DFT results

nitratine (sodium nitrate) / PET-OMAD-S (machine-learned potential) / average volume per atom 12.5 Å3/atom [measured: volume = 12.50 Å³/atom (diffraction)]
Nb2PtNiSi2 (P21/m) / GGA-PBEsol / average volume per atom 14.1 Å3/atom
Sc7V (P-6m2) / GGA-PBEsol / average volume per atom 22.2 Å3/atom
ordered In0.4Al0.6As (C2), (001) biaxial strain, ε = -1% / PET-MAD-S 1.6 (machine-learned potential) / average volume per atom 24.6 Å3/atom
rhombohedral graphite (C) (R-3m), started as C2/m / GFN1-xTB (tight binding) / average volume per atom 8.6 Å3/atom [measured: volume = 8.74 Å³/atom (diffraction)]
Ru3Ge2 (P-6m2) / GGA-PBEsol / average volume per atom 15.3 Å3/atom
ScGaO3 (R-3) / PET-OMat-S (machine-learned potential) / average volume per atom 11.0 Å3/atom
AuCu2Sn3 (Cm), (001) biaxial strain, ε = +0.75% / r²SCAN / average volume per atom 20.3 Å3/atom
zinc-blende indium antimonide (F-43m), (001) biaxial strain, ε = +3% / GGA-PBE / average volume per atom 37.2 Å3/atom [measured: unstrained InSb (F-43m): volume = 34.12 Å³/atom (diffraction)]
ZrTi2VSi4 (Pmm2), at 16 GPa / GGA-PBE / average volume per atom 13.7 Å3/atom
gallium oxide (Ga2O3) (R-3) / GGA-PBEsol / average volume per atom 10.2 Å3/atom [measured: Ga2O3 (C2/m): volume = 10.44 Å³/atom (273 K, diffraction)]
rutile magnesium fluoride (P42/mnm), (001) biaxial strain, ε = +1% / SevenNet-0 (machine-learned potential) / average volume per atom 11.4 Å3/atom [measured: unstrained MgF2 (P42/mnm): volume = 10.87 Å³/atom (diffraction)]
FeBi (Cmcm) / GGA-PBEsol (remark: not the ground state) / average volume per atom 20.1 Å3/atom
Ba2ScTaO6 (P4/mmm), +1% uniaxial strain along [100] / SevenNet-l3i5 (machine-learned potential) / average volume per atom 14.5 Å3/atom
B2 IrAl / GGA-PBE / average volume per atom 13.7 Å3/atom
Mo2SSe2Te (P3m1) / MACE-MPA-0+D3(BJ) (machine-learned potential) / average volume per atom 20.5 Å3/atom
theta-Al2O3 (C2/m), -3% biaxial strain in the (001) plane / LDA / average volume per atom 8.8 Å3/atom [measured: unstrained Al2O3 (C2/m): volume = 9.37 Å³/atom (diffraction)]
GaAl4P4As (R3m) / r2SCAN+D4 / average volume per atom 20.7 Å3/atom
full-Heusler TiCo2Sn, pressurized to 4.5 GPa / GGA-PBE / average volume per atom 13.7 Å3/atom [measured: TiCo2Sn (Fm-3m) at ambient pressure: volume = 14.02 Å³/atom (diffraction)]
Sr4Cr6MoO16 (C2) / PBE+U / average volume per atom 18.1 Å3/atom
CuPt-ordered GaP0.5As0.5 (R3m) / GGA-PBE / average volume per atom 22.6 Å3/atom
WReO6 (P4/mmm) / GGA-PBEsol / average volume per atom 13.6 Å3/atom
AlBAs2 (R3m) / PW91 / average volume per atom 18.7 Å3/atom
ordered MgS0.8Se0.2 (I-4m2) / r²SCAN / average volume per atom 23.3 Å3/atom
iron monoboride (FeB) (Pnma), [001] axis strained uniaxially by +1% / MACE-MPA-0 (machine-learned potential) / average volume per atom 7.8 Å3/atom [measured: unstrained FeB (Pnma): volume = 8.23 Å³/atom (300 K, diffraction)]
titanium dioxide (TiO2) (C2221) / SevenNet-0+D3(BJ) (machine-learned potential) / average volume per atom 24.6 Å3/atom [measured: TiO2 (P42/mnm): volume = 10.41 Å³/atom (diffraction)]
BiFe2AlO6 (R3) / r²SCAN / average volume per atom 11.0 Å3/atom
ZrSnS2Se2 (C2), -1.5% uniaxial strain along [010] / PET-OMat-S (machine-learned potential) / average volume per atom 33.4 Å3/atom
2H-SiC (P63mc), started as wurtzite / Tersoff (force field) / average volume per atom 9.8 Å3/atom [measured: volume = 10.34 Å³/atom (diffraction)]
ZrNb4AlN6 (P3m1) / GGA-PBEsol / average volume per atom 10.4 Å3/atom
ThNi2Ge2 (I4/mmm), (001) biaxial strain, ε = -0.75% / AM05 / average volume per atom 16.3 Å3/atom
ordered CdS0.5Se0.5 (P4/mmm), pressurized to 6 GPa / GGA-PBE / average volume per atom 20.6 Å3/atom